Q: What does PBEsol+U give for delafossite CuScO2 in R-3m?
A: The volume is 12.7 Å³/atom.
As measured, it has a volume of 12.75 Å³/atom (diffraction).

Q: What does PBEsol give for cubic perovskite PbSnO3?
A: The volume is 13.5 Å³/atom.
Measurements on PbSnO3 (Fd-3m) find a volume of 15.39 Å³/atom (diffraction).

Task: estimate the PBEsol+D3(BJ) result for LaZnSi2 in P21/m.
Answer: density of states within about 0.2 eV of the Fermi energy 0.364 states/eV per atom

Q: What does HSE06 give for TaMn4Al3 in P4/mmm?
A: The magnetic moment is 1.67 μB per atom.

Q: What does PET-OMAD-S (machine-learned potential) give for CaTaN2 in I4_1/amd (remark: without LO-TO splitting)?
A: The highest-frequency Γ mode without LO–TO splitting is 605 cm-1.

Task: estimate the TM result for 8H-SiC.
Answer: photon energy at which the absorption coefficient reaches 10 μm⁻¹ 4.506 eV, reflectance R at λ = 589 nm 22.54 %, real part of the complex refractive index at 589 nm 2.807, extinction coefficient at 589 nm 0.000, real part of the complex refractive index at 193 nm 3.751 and extinction coefficient at 193 nm 1.879
In experiments on SiC (wurtzite, P63mc), the refractive index is 2.648 (at 589.5 nm).

Q: What does HSE06 give for defect chalcopyrite MnGa2Se4 (uniaxial [001] strain of +1%, laterally clamped)?
A: The mean nearest-neighbour (NN) spacing is 2.448 Å, the shortest Ga nearest-neighbour distance is 2.426 Å and the longest Ga–neighbour distance in the first coordination sphere is 2.427 Å.

Q: What does rev-vdW-DF2 give for AuGaSeTe in P-6m2?
A: The volume is 28.6 Å³/atom.

Task: estimate the MACE-MPA-0+D3(BJ) (machine-learned potential) result for BaBi2O4 in R-3m.
Answer: ΔEf -1.84 eV/atom

Task: estimate the TM result for PbCd3Se3Te in Pmm2.
Answer: theoretical Eg 1.41 eV

Task: estimate the HSE06 result for Sb2InSn in P4/mmm ((001) in-plane biaxial strain of -3%, no out-of-plane cell relaxation).
Answer: mean in-plane stress σ∥ (positive = tensile) -6.058 GPa

Q: What does PBEsol give for LiZn5Ga4 in R-3m (remark: doubtful: it relaxed to a cell whose proportions differ from the given one's by over 8%)?
A: The ΔEf is 0.02 eV/atom.

Q: What does HLE17 give for Sc2Pd3Ag in P4mm?
A: The density of states within about 0.2 eV of the Fermi energy is 0.595 states/eV per atom.

Task: estimate the PET-OMat-S (machine-learned potential) result for Ir5Pd in P4/mmm.
Answer: volume 14.6 Å³/atom

Task: estimate the HSE06 result for SrEu3Mg4 in P4/mmm.
Answer: S-wave velocity of the polycrystalline material 1.918 km s⁻¹ and elastic-constant Debye temperature TD 191.9 K

Q: What does r2SCAN give for Ni9ZnSb2 in P4/mmm?
A: The cell length a is 3.656 Å, the c-axis lattice parameter is 10.81 Å, the theoretical density is 9.622 g/cm3 and the mean nearest-neighbour (NN) spacing is 2.532 Å.

Task: estimate the WC result for MnPtGe in P6_3/mmc.
Answer: theoretical Eg 0.00 eV

Task: estimate the PBEsol result for Hf4Pd in Fmmm (on the lattice of Ta4Pd).
Answer: density of states within about 0.2 eV of the Fermi energy 1.163 states/eV per atom

Q: What does vdW-DF-cx give for Ti3PtS8 in R-3m (remark: doubtful: the gap is so narrow that the bands may be crossed or inverted)?
A: The theoretical Eg is 0.07 eV.

Task: estimate the r2SCAN result for Nb3MoAl4 in Amm2 (remark: doubtful: it includes the strain energy of another functional's geometry).
Answer: ΔE relative to the I4mm configuration -1.954 meV/atom

Task: estimate the r2SCAN result for oP10-FeB4.
Answer: longest B–neighbour distance in the first coordination sphere 2.124 Å

Q: What does r2SCAN give for GdPdSn2 in P4/nmm?
A: The density of states within about 0.2 eV of the Fermi energy is 0.528 states/eV per atom, the spin polarisation in the vicinity of the Fermi level is -10.21 % and the maximum spin magnetic moment on a single atom is 6.843 Bohr magnetons.

Task: estimate the PBEsol result for Pb2CuFeO3S in P4/nmm.
Answer: theoretical Eg 0.00 eV

Task: estimate the vdW-DF-cx result for SnW3S3Se5 in P3m1.
Answer: theoretical Eg 0.00 eV